Computed values

formula  space group  case  method  mean atomic volume [Å³ per atom]  lab value
Cr2MoN4Nb  P3m1  under biaxial strain of +1.5% in the (0001) plane  PET-OMat-S (machine-learned potential)  9.7  -
Mg4NaSc  F-43m  uniaxially strained by +1.2% along [111]  GGA-PBEsol  24.9  -
ordered W0.25Mo0.75N  P-3m1  under biaxial strain of +1.5% in the (0001) plane  PET-OMat-S (machine-learned potential)  10.3  -
CsCl-type ruthenium aluminide  -  under biaxial strain of +2.4% in the (001) plane  GGA-PBEsol  13.5  unstrained RuAl (Pm-3m): volume = 13.39 Å³/atom (diffraction)
Ga4TeSe2S  P3m1  -  PBE+D3(BJ)  25.1  -
PdPtSi2  Pmn21  under biaxial strain of +0.8% in the (100) plane  GGA-PBEsol  14.9  -
CuPt-ordered GaAs0.5Sb0.5  R3m  under biaxial strain of -1.5% in the (0001) plane  DFT-LDA  24.4  -
ordered MgS0.25Te0.75  P-4m2  -  PET-OMat-S (machine-learned potential)  31.2  -
YNiC2  Amm2  -2% biaxial strain in the (001) plane  GGA-PBEsol  11.5  -
AlB2N3  Cmc21  -  r²SCAN  7.2  -
ordered GeS0.25Te0.75  Pm  uniaxially strained by +1% along [001]  rev-vdW-DF2  26.6  -
Bi2FeO6Ru  R3  -  PET-OMat-S (machine-learned potential)  13.2  -
S4SnTi  Imma  -  PET-MAD-S 1.6 (machine-learned potential)  21.8  -
N3NbTaTi  Imm2  uniaxially strained by +1% along [010]  PET-MAD-S 1.6 (machine-learned potential)  10.4  -
MoO8TaV2  Cmmm  uniaxially strained by -0.75% along [100]  SevenNet-l3i5 (machine-learned potential)  11.4  -
MoN4Ti4V3  Pmm2  -  PET-MAD-S 1.6 (machine-learned potential)  11.7  -